Simulation summary

Q: What does SevenNet-0 (machine-learned potential) give for monoclinic Cu2YLaO4 (C2/m, No. 12)?
A: The heat of formation is -2.38 eV/atom.

Task: estimate the PET-OMat-S (machine-learned potential) result for In3GaO6 (R3) (+1.5% biaxial strain in the (0001) plane).
Answer: V/N 12.6 Å³/atom

Task: estimate the LDA result for hcp nickel (P6_3/mmc, No. 194).
Answer: DOS within ~0.2 eV of EF 1.903 states/eV per atom, electron spin polarization in an energy window around EF -82.29 % and max. atomic spin moment ms 0.621 μB
Experimentally, Ni (Fm-3m) has an ordered moment of 0.62 μB (for Ni, neutron scattering).

Task: estimate the PW91 result for TaHf2NbSi4 (Pmmm) (remark: doubtful: it includes the strain energy of another functional's geometry).
Answer: heat of formation -0.33 eV/atom

Task: estimate the PBE result for monoclinic SnZrSe4 (P2/m, No. 10).
Answer: DOS within ~0.2 eV of EF 0.237 states/eV per atom

Task: estimate the PET-MAD-S 1.6 (machine-learned potential) result for zincite (zinc oxide) (-3% biaxial strain in the (0001) plane) (remark: without LO-TO splitting).
Answer: highest Γ-point phonon frequency 573 cm⁻¹
In the lab, unstrained ZnO (P63mc) shows a highest zone-centre phonon of 551.7 cm⁻¹ (single crystal, 10 K, inelastic neutron scattering).

Task: estimate the CHGNet 0.3.0 (machine-learned potential) result for orthorhombic VTaO5 (Cmmm, No. 65) (at 4.5 GPa).
Answer: V/N 17.0 Å³/atom
In the lab, VTaO5 (Pnma) at ambient pressure shows a volume of 16.19 Å³/atom (diffraction).

Task: estimate the HSE06 result for an atomically thin sheet of W2Se3S (remark: doubtful).
Answer: electron affinity χ 3.34 eV

Q: What does LDA give for spinel cadmium indium selenide?
A: The V/N is 25.9 Å³/atom.

Task: estimate the HSE03 result for cuprite cuprous oxide.
Answer: computed Eg^dir 1.845 eV
Measurements on it find a band gap of 2.17 eV (cuprite).

Q: What does MACE-MPA-0 (machine-learned potential) give for rhombohedral Hg5SeTe4 (R3m, No. 160)?
A: The C44 is 12.22 GPa.

Q: What does SevenNet-l3i5 (machine-learned potential) give for monoclinic Pd2GeSi (P2_1/m, No. 11) (+1.5% biaxial strain in the (010) plane)?
A: The V/N is 16.0 Å³/atom.

Task: estimate the EAM (force field) result for tetragonal Ni5PtFe2 (P4/mmm, No. 123) (remark: without LO-TO splitting).
Answer: highest Γ-point phonon frequency 301 cm⁻¹

Task: estimate the PBEsol result for monoclinic hafnium silicate (P2_1/c, No. 14) (on the lattice of GeSiO4).
Answer: computed band gap Eg 3.59 eV
When unstrained HfSiO4 (amorphous) is measured, the band gap is 6.0 eV.

Q: What does PBE give for triclinic ZrCaC4 (P-1, No. 2) (+2.4% biaxial strain in the (001) plane)?
A: The V/N is 13.5 Å³/atom.

Q: What does r²SCAN give for monoclinic Pt5IrGeSi5 (Pm, No. 6)?
A: The DOS within ~0.4 eV of EF is 0.140 states/eV per atom.